Simulation summary

In4 P3 Sb1 [P-43m] by PET-OMat-S+D3(BJ) (machine-learned potential) => atomic volume 27.8 Å³/atom
L12 MnNi3 [Pm-3m], -1.6% biaxial strain in the (001) plane by HSE12s => atomic volume 12.6 Å³/atom [expt.: unstrained MnNi3 (Pm-3m): volume = 11.60 Å³/atom (diffraction)]